Calculated properties

W₅B₂₁ (P6₃/m, #176)
functional: HSE
mean atomic volume: 8.4 A^3/atom

klockmannite CuSe (P63/mmc)
functional: vdW-DF-cx
mean atomic volume: 19.8 A^3/atom
experiment: volume 19.31 Å³/atom (diffraction)